Simulation summary

Al$_2$ZrHf$_3$ (P-3m1, no. 164)
functional: r2SCAN
V/N: 19.9 Å³ per atom

CuMgNaSe$_2$ (P2/c, no. 13)
functional: MS-B86bl
conduction-band effective mass: 0.36 m_0

CuCsClI (Cmcm, no. 63)
functional: HSE06
calculated band gap: 3.44 eV

Zn$_2$Cd$_2$SeTe$_3$ (R3m, no. 160)
functional: PBEsol
remark: without LO-TO splitting
highest Γ-point phonon frequency: 195 cm⁻¹

Al$_8$Rh$_3$Ni (Pm-3m, no. 221)
functional: HSE06
remark: without LO-TO splitting
highest Γ-point phonon frequency: 343 cm⁻¹

Co$_3$PtSr$_2$ (R-3m, no. 166)
functional: BLYP
magnetic moment per atom: 0.64 μB/atom

LaMgAg (I4/mmm)
functional: HSE06
DOS near E$_F$ (about ±0.2 eV): 0.760 states/eV per atom

MgAg2SiS4 (I-42m)
functional: r²SCAN+D3(BJ)
conduction-band effective mass: 0.26 m_0

WTa$_4$ (R-3m, no. 166), -4.5% uniaxial strain along [11-20], other dimensions held
functional: r2SCAN
calculated band gap: 0.00 eV

KLaTl2I6 (R3)
functional: MS1
hole conductivity effective mass (directional harmonic mean): 1.087 m_0

CrTa$_3$ (P4/mmm, no. 123)
functional: HSE06
lowest zone-center optical phonon frequency (negative if imaginary): 91.42 cm⁻¹

NbTaZr$_2$O$_8$F$_2$ (P2, no. 3), +2.25% biaxial strain in the (001) plane
functional: DD-RSH-CAM
calculated smallest valence-to-conduction band gap at the same k-point: 6.291 eV

B5N4As (I-4)
functional: PBEsol
bulk modulus K: 292 GPa

In$_2$Sc$_2$Y$_3$N$_7$ (R-3m, no. 166)
functional: r²SCAN+D3(BJ)-ATM
hole conductivity effective mass (directional harmonic mean): 0.436 m_0

W2P (I4/mcm)
functional: HSE06
formation energy: -0.03 eV atom⁻¹

monoclinic Ca₄PBiBr₂ (P2/m)
functional: SevenNet-0+D3(BJ) (machine-learned potential)
formation energy: -1.52 eV atom⁻¹

AlIn$_3$PAs$_3$ (R3m, no. 160)
functional: HSE06
V/N: 26.3 Å³ per atom

YCaSeS (R3m, no. 160)
functional: HSE06
DOS near E$_F$ (about ±0.2 eV): 0.305 states/eV per atom
average band velocity magnitude at E$_F$: 6.926 10⁵ m/s

BaLi$_2$Se$_2$ (I4/mmm, no. 139)
functional: HSE06
calculated smallest valence-to-conduction band gap at the same k-point: 2.599 eV

LaLuCu2O2Se2 (P4mm), -2.4% uniaxial strain along [100], other dimensions held
functional: r2SCAN
lowest zone-center optical phonon frequency (negative if imaginary): 53.21 cm⁻¹
mean high-frequency relative permittivity: 7.330
isotropically averaged refractive index n(λ → ∞): 2.708

geikielite (TiMgO$_3$) (R-3, no. 148), +3% biaxial strain in the (11-20) plane
functional: PET-OMat-S+D3(BJ) (machine-learned potential)
V/N: 10.7 Å³ per atom
measured: unstrained TiMgO3 (R-3): volume = 10.25 Å³/atom (diffraction)

In$_4$TlI$_4$Br (Immm, no. 71)
functional: r2SCAN
mean high-frequency relative permittivity: 6.427
isotropically averaged refractive index n(λ → ∞): 2.535

In$_4$Co$_2$Fe (I4/mmm, no. 139)
functional: r2SCAN
remark: doubtful: the run may have ended in a false, metastable or unconverged electronic or spin state
V/N: 17.6 Å³ per atom

CrHf$_4$ (I4/m, no. 87), at 6 GPa
functional: SevenNet-0 (machine-learned potential)
V/N: 19.3 Å³ per atom

beta-Ga$_2$O$_3$
functional: PBEsol
remark: without LO-TO splitting
highest Γ-point phonon frequency: 734 cm⁻¹
measured: highest zone-centre phonon = 766.2 cm⁻¹ (beta (monoclinic), single crystal, Raman spectroscopy)

Fe$_4$RuV (F-43m, no. 216)
functional: r2SCAN
remark: doubtful; without LO-TO splitting
highest Γ-point phonon frequency: 453 cm⁻¹

Sr2PdAgN (P4/mmm)
functional: HSE06
calculated band gap: 0.00 eV

N2O (Pnma), at 4 GPa
functional: PBEsol+D3(BJ)
calculated band gap: 5.49 eV

HfNa$_2$Cl$_4$Br$_2$ (I4/m, no. 87)
functional: r2SCAN
V/N: 29.1 Å³ per atom

Ta$_2$SrBa$_3$Se$_9$ (P-3m1, no. 164)
functional: MACE-MPA-0 (machine-learned potential)
bulk modulus K: 33 GPa

tau-MnAl (P4/mmm), +0.5% uniaxial strain along [100]
functional: BEEF-vdW
lowest zone-center optical phonon frequency (negative if imaginary): 283.6 cm⁻¹

HfNbIn (I4mm)
functional: r²SCAN+SOC
formation energy: -0.09 eV atom⁻¹